Simulation summary

orthorhombic Cu₄SeTe₅ [Pmmn] by DFT (r2SCAN) -> cell volume per atom 24.0 Å3/atom
Ni3Se4 [P-1] by DFT (r2SCAN) -> cell volume per atom 17.5 Å3/atom [observed: Ni3Se4 (C2/m): volume = 16.79 Å³/atom (diffraction)]